Calculated properties

Formula & Symmetry & Case & Method & Remark & Result & measured \\
\hline
double perovskite caesium sodium bismuth chloride & - & - & DFT-HSE06 & - & theoretical band gap 4.69 eV & optical gap 3.42 eV (UV-vis absorption) \\
triclinic bismuth antimonate & P-1 & - & DD-RSH-CAM with spin-orbit coupling & - & theoretical band gap 4.08 eV & - \\
hexagonal AlZr$_4$C$_3$ & P6$_3$/mmc & - & DFT-r2SCAN & - & mean ε2 of the transitions between bands from 800 to 2500 nm 24.1; mean absorption of a small sphere in water from 700 to 1350 nm 5.9 μm² per μm³; mean absorption of a small sphere in water from 400 to 700 nm 14.3 μm² per μm³ & - \\
TiTaSbO6 & P-1 & gap: G0W0, wavelength: 365, pitch: 164, height: 292 & Meep, on r2SCAN with the gap of G₀W₀@r2SCAN & - & efficiency of a flat lens's zone at 365 nm 84.5 % & - \\
alpha-silver orthovanadate & - & - & r2SCAN+rVV10 & - & shear modulus 15 GPa; Young's modulus 41 GPa & - \\
CaSn(BO3)2 & R-3 & - & r2SCAN with independent particles and HSE06's gap, where absorption reaches 1 per μm & by direct transitions alone, 0.40 eV above the indirect gap & photon energy at which absorption reaches 1 per μm 6.31 eV & - \\
Zr6CN3 & R3 & (11-23) surface & r2SCAN+rVV10 & - & surface energy 2.21 J/m² & - \\
monoclinic caesium ozonide & P2$_1$/c & - & r2SCAN+U & - & theoretical band gap 1.65 eV & - \\
columbite magnesium metaniobate & - & - & r2SCAN, of the electrons alone, at long wavelengths & - & birefringence 0.200; refractive index 2.135 & - \\
trigonal dithallium sulfide & P31m & - & vdW-DF-cx & - & volume 28.6 Å³ per atom & Tl2S (R3): volume 28.91 Å³/atom (diffraction) \\
tetragonal Au$_7$Cu$_3$ & P4/mmm & - & DFT-PBEsol & - & volume 15.3 Å³ per atom & - \\
tetragonal double perovskite WCdSr$_2$O$_6$ & - & - & DFT-HSE06 & - & assured density-of-states mass of the electrons in HSE06 4.48 mₑ; least vertical distance from the electrons' band to the next, near its edge, in HSE06, up to 5 eV 0.22 eV & - \\
Gd3Sc5O12 & Ia-3d & - & DFT-r2SCAN & the magnetic order is undecided & net magnetic moment 0.00 μB per atom & - \\
CrB-type NiHf & - & - & DFT-r2SCAN & - & net magnetic moment 0.00 μB per atom & - \\
ferroelectric lithium metatantalate & - & - & DFT-HSE06 & without LO-TO splitting & highest zone-center phonon frequency 933 cm⁻¹ & - \\
(001) tetragonal CaNa$_2$P$_4$O$_{12}$ surface & P4/nbm & - & DFT-r2SCAN & - & ionization potential 6.27 eV & - \\
cubic InIrSc$_2$ & Fm-3m & - & DFT-r2SCAN & - & volume 19.1 Å³ per atom & - \\
(001) tetragonal Zr$_2$Ba$_3$O$_7$ surface & I4/mmm & - & r2SCAN+rVV10 & - & ionization potential 4.10 eV & - \\
orthorhombic NbTa$_3$C$_4$ & Cmmm & - & DFT-r2SCAN & - & theoretical band gap 0.00 eV & - \\
CdV2O6 & C2/m & - & DFT-HSE06 & - & net magnetic moment 0.00 μB per atom & - \\
cubic GaMn$_3$C & Pm-3m & - & DFT-r2SCAN & - & bulk modulus 115 GPa & - \\
monoclinic magnesium metaborate & C2/c & - & DFT-HSE06 & - & theoretical least direct gap 9.00 eV & - \\
LiGaTeS & Pna21 & temperature: 300 & Boltzmann equation in r2SCAN+rVV10 & - & mean lattice thermal conductivity at 300 K by the Boltzmann equation in r2SCAN 5.04 W/(m K); lattice thermal conductivity in its worst direction at 300 K by the Boltzmann equation in r2SCAN 4.35 W/(m K); ratio of the best direction's lattice thermal conductivity to the worst's at 300 K by the Boltzmann equation in r2SCAN 1.30; mean width of the phonons, as a share of their frequency, at 300 K by the Boltzmann equation in r2SCAN 1.31 %; share of the lattice thermal conductivity that is tunnelling between modes at 300 K by the Boltzmann equation in r2SCAN 1.78 % & - \\
orthorhombic RbF·H$_2$O & Pnma & - & r2SCAN+rVV10 & - & volume 13.4 Å³ per atom & - \\
ErPdSb & F-43m & carriers: holes, per-atom: 0.05 & DFT-PBEsol & - & superconducting temperature with 0.05 holes per atom 0.0 K; superconducting temperature by anisotropic theory with 0.05 holes per atom 0.0 K; electron-phonon coupling λ with 0.05 holes per atom 0.11; logarithmic mean energy of the phonons that couple with 0.05 holes per atom 14.0 meV & - \\
orthorhombic zirconium(IV) oxide & Pca2$_1$ & - & r2SCAN+rVV10 & - & net magnetic moment 0.00 μB per atom & - \\
rhombohedral SnMnCd$_2$O$_6$ & R3 & - & HSE06, on the structure from r2SCAN & - & electronic permittivity 4.92 & - \\
(001) tetragonal Ni$_2$BaSi$_2$ surface & I4/mmm & no spin & DFT-r2SCAN & - & surface energy 0.88 J/m² & - \\
orthorhombic Al$_2$Ag$_{10}$La & Fmmm & - & DFT-r2SCAN & - & density 8.71 g/cm³; energy above competing phases 34 meV/atom; cohesive energy 3.19 eV/atom; states at Fermi level 0.41 per eV per atom & - \\
monoclinic BeSiAsP & Cc & - & Boltzmann equation in r2SCAN & - & share of the lattice thermal conductivity that is tunnelling between modes at 300 K by the Boltzmann equation in r2SCAN 0.09 %; ratio of the best direction's lattice thermal conductivity to the worst's at 300 K by the Boltzmann equation in r2SCAN 1.09; lattice thermal conductivity in its worst direction at 300 K by the Boltzmann equation in r2SCAN 73.33 W/(m K); mean width of the phonons, as a share of their frequency, at 300 K by the Boltzmann equation in r2SCAN 0.26 %; mean lattice thermal conductivity at 300 K by the Boltzmann equation in r2SCAN 76.13 W/(m K) & - \\
(101) orthorhombic GaAuSm surface & Pnma & - & DFT-r2SCAN & - & work function 3.13 eV & - \\
Bi2In2Se5 & P3m1 & - & evGW0 from r2SCAN & - & least direct gap by evGW0 1.03 eV & - \\